Simulation summary

## MnFeB [C2/m, No. 12], (011) surface plane
r2SCAN results
vacuum work function: 4.77 eV

## Mg3SeS2 [P-3m1, No. 164], (01-13) surface plane
r2SCAN+rVV10 results
surface energy per unit area: 0.72 J m-2

## Hf3AsN [Cmcm]
r2SCAN results
K_0: 183 GPa

## MnSc4S7 [Cm]
r2SCAN results
formation energy: -1.95 eV per atom

## Hg2SnSiP4 [I-4, No. 82]
an optimally tuned hybrid with spin-orbit coupling results
calculated bandgap energy: 1.03 eV

## Zr4Ru [I4/m, No. 87], (130) surface plane
r2SCAN results
vacuum work function: 3.63 eV

## Al6C3N2 [R-3m, No. 166]
r2SCAN results
formation energy: -0.68 eV per atom

## barium metatantalate [P-31m, No. 162]
r2SCAN results
volume: 15.7 Å³ per atom

## AgZn2InPo4 [I-42m, No. 121]
HSE06 results
calculated E_g (direct): 0.08 eV
calculated electronic band gap E_g with SOC included: 0.00 eV
volumetric mass density: 7.13 g/cm^3
signed distance to the hull of all other phases (positive above): 8 meV atom⁻¹

## In2Ga4O9 [P-3c1, No. 165]
r2SCAN+rVV10 results
volumetric mass density: 6.85 g/cm^3
signed distance to the hull of all other phases (positive above): 44 meV atom⁻¹
cohesive energy: 4.90 eV per atom

## SmAg2Zn3 [P6/mmm, No. 191]
r2SCAN results
modulus of rigidity (G): 41 GPa
Young's modulus of elasticity: 108 GPa

## AuCu3-type YSn3 [Pm-3m, No. 221], (111) surface plane
r2SCAN results
vacuum work function: 3.94 eV

## Sc2BiO [P4/nmm, No. 129]
r2SCAN+rVV10 results
volume: 18.5 Å³ per atom

## Ga2BP3O12 [P63/m, No. 176]
r2SCANh results
ε_inf: 2.70
wavenumber of the lowest optical phonon at the Γ point: 86 1/cm
wavenumber of the highest vibrational mode at the Brillouin zone center with TO–LO splitting: 1494 1/cm

## Tm2Te4O11 [C2/c, No. 15]
DD-RSH-CAM results
remark: 4f levels left out
calculated bandgap energy: 5.62 eV

## AlHf3N2 [P63/mmc]
the bands' velocities (r2SCAN, with PBEsol's spin-orbit correction) results
intraband plasma energy at the r2SCAN level: 2.76 eV

## 3C-carborundum
r2SCAN+rVV10 results
K_0: 229 GPa
experimental value: bulk modulus = 224 GPa (β (cubic))

## PbDy2O2 [I4/mmm, No. 139]
r2SCAN results
K_0: 69 GPa

## CuIn2AsTe2 [Imm2, No. 44]
r2SCAN+rVV10 results
volumetric mass density: 5.87 g/cm^3
signed distance to the hull of all other phases (positive above): 58 meV atom⁻¹
cohesive energy: 3.20 eV per atom

## chalcopyrite zinc silicon diarsenide [I-42d, No. 122], temperature: 300
PBEsol results
largest principal value of the PBEsol BTE lattice thermal conductivity tensor at 300 K: 20.17 W/(m·K)
κ_l,avg (300 K, isotopically pure, BTE, PBEsol): 19.87 W/(m·K)
PBEsol-BTE ratio of four-phonon to total scattering for heat-transporting modes at T = 300 K: 12.2 %
PBEsol BTE phonon MFP at 50% thermal conductivity accumulation at 300 K: 277.0 nm
lattice thermal conductivity along the a axis at 300 K from the Boltzmann transport equation with the PBEsol functional: 20.17 W/(m·K)
κ_ph,b (300 K, PBEsol BTE): 20.17 W/(m·K)
experimental value: thermal conductivity = 14 W/(m K) (300 K)

## Nb6MoRu [R-3m, No. 166], (01-15) surface plane
r2SCAN+rVV10 results
surface energy per unit area: 2.99 J m-2

## Zn3BeS4 [R3m, No. 160]
B3LYP results
volume: 19.2 Å³ per atom

## BaAu3Zn2 [Cmcm, No. 63]
r2SCAN results
frequency of the highest optical mode at q = 0 neglecting LO–TO splitting: 205 1/cm
frequency of the lowest-lying optical mode: 47 1/cm
in-phase vibration frequency of Ba and its periodic replicas: 76.5 1/cm

## Sr2Zn2Al [Immm]
r2SCAN results
formation energy: -0.26 eV per atom